Simulation summary

When the (10-14) surface of YScN2 [R-3m] is calculated with r2SCAN+rVV10, the semilocal IP is 3.55 eV and the electron affinity at the semilocal level is 3.18 eV. We ran r2SCAN meta-GGA on ordered K0.75Li0.25PrPd6O8 [Imm2, no. 44] and found that its atomic volume is 12 Å3/atom. When Li2CdSnS4 [Pmn2_1, no. 31] is calculated with the study of doping limits (r2SCAN, against HSE06's band edges), the EF − EV at the p-type doping limit is 1.01 eV and the n-type dopability limit below the conduction-band minimum (CBM) is 0.58 eV. When Ca3Mo2O9 [Pnma, no. 62] is calculated with HSE06 hybrid DFT, the calculated Eg^dir is 4.09 eV and the calculated energy gap including spin-orbit interaction is 4.09 eV. When CsSe4S5 [P-1, no. 2] is calculated with GGA-PBEsol, the shear modulus μ is 7 GPa and the modulus of elasticity in tension is 18 GPa. We ran r2SCAN+rVV10 on Sr4Mg2WTeO12 (11-3) [P-1, no. 2] and found that its surface energy σ is 1.5 J m-2. We ran HSE06 with spin-orbit coupling where it matters, at 300 K on ordered In1.5Ga0.5O3 [Ia-3, no. 206] and found that its m*_DOS,e (HSE06) is 0.23 m0. We ran DD-RSH-CAM, as a correction to r2SCAN+rVV10 on KLi2AgP2O7 (001) [C222_1, no. 20] (remark: a learned potential puts a cut that couldn't be used 0.06 J/m² lower) and found that its DD-RSH-CAM ionization potential is 8.40 eV and its depth of the DD-RSH-CAM conduction band minimum below the vacuum level is 0.50 eV. We ran vdW-DF-cx on KPbOF [F-43m, no. 216] and found that its net spin moment is 0.0 Bohr magnetons per atom. We ran r2SCAN meta-GGA on Nb4SiC2 [Cmcm] and found that its mass density is 7.37 g/cm3, its energy relative to the most stable decomposition products is 53 meV per atom, its energy of cohesion is 7.18 eV atom⁻¹ and its N(EF) is 0.36 per eV per atom. We ran r2SCAN meta-GGA on rhenium monocarbide [Pm-3m, no. 221] and found that its net spin moment is 0.0 Bohr magnetons per atom. When BiAlO3 (011) [Pmc2_1, no. 26] is calculated with r2SCAN meta-GGA, the surface energy σ is 1.1 J m-2. When Fe2VSi [Ama2, no. 40] is calculated with r2SCAN meta-GGA, the shear modulus μ is 101 GPa and the modulus of elasticity in tension is 250 GPa. When Li2SiSe3 [Cmc21] is calculated with r2SCAN+rVV10, the mass density is 3.41 g/cm3, the energy relative to the most stable decomposition products is 5 meV per atom and the energy of cohesion is 3.69 eV atom⁻¹. When VGeSi (001) [P4/nmm, no. 129] (slab: large) is calculated with RPBE, the Ead of H using RPBE is -0.10 eV, the OH adsorption energy using the revised PBE functional of Hammer, Hansen and Nørskov is -0.15 eV and the ΔE_H* − ΔE_OH* from RPBE is 0.05 eV. We ran r2SCAN meta-GGA on ilmenite NaSbO3 [R-3] and found that its r2SCAN electronic dielectric constant is 3.10. We ran r2SCAN+rVV10 on AgRhS2 [P6_3/mmc, no. 194] and found that its net spin moment is 0.0 Bohr magnetons per atom. When ScMg4NbRh4 (010) [Cmmm, no. 65] is calculated with learned potential, on a structure that it relaxed and DFT didn't, the CO adsorption energy from a machine learning potential (structure relaxed with that potential, not DFT) is -0.36 eV. When CsAgZrTe2S (100) [P2_1/m, no. 11] is calculated with r2SCAN+rVV10, the surface energy σ is 0.4 J m-2. We ran r2SCAN meta-GGA on KCuHfS3 [P2_1/m, no. 11] and found that its calculated Eg is 0.7 eV. Experiment gives KCuHfS3 (Cmcm) an optical gap of 1.7 eV (roughly, at an unstated temperature, by diffuse reflectance, on a powder). When ZnBe4O5 [P2_1, no. 4] is calculated with r2SCAN meta-GGA, the calculated Eg is 5.6 eV. We ran r2SCAN meta-GGA on MnFe2Co [I4/mmm, no. 139] and found that its atomic volume is 12 Å3/atom. When Cs2NiW3O12 [R32, no. 155] is calculated with HSE06 hybrid DFT, the calculated Eg is 2.1 eV. We ran r2SCAN meta-GGA on Sc2Hf3N6 [C2/m, no. 12] and found that its mass density is 8.54 g/cm3 and its energy of cohesion is 7.02 eV atom⁻¹.